hexagonal MgBi (P-6m2), +1% (0001) biaxial strain; PBEsol; V/N 27.0 Å3/atom
orthorhombic FeMnNi (Fmm2); PET-OMat-S (machine-learned potential); Voigt–Reuss–Hill shear modulus 67.53 GPa; polycrystalline Young's modulus (Hill) 165.9 GPa; vs lab value: FeMnNi (alloy, Fm-3m): shear modulus 76.1 GPa (293 K)
orthorhombic TaNbW2S8 (Pmm2), +4.5% biaxial strain in (010), no Poisson relaxation; LDA (remark: doubtful); N(E) within ~0.4 eV of E_F 0.402 states/eV per atom
cubic GeTiO3; r2SCAN; conduction-band effective mass 0.29 m_e
BiScS3, sheet; LDA; VBM depth below vacuum 6.61 eV
trigonal CaAs2O6 (P-31m); WC; conduction-band effective mass 0.45 m_e
tetragonal TiIrCo2 (P4/mmm), +1% biaxial strain in (110), no Poisson relaxation; rSCAN; N(E) within ~0.2 eV of E_F 0.994 states/eV per atom; avg. Fermi velocity v_F 3.116 10⁵ m/s
orthorhombic NbRe5 (Cmmm); PBE; N(E) within ~0.2 eV of E_F 0.911 states/eV per atom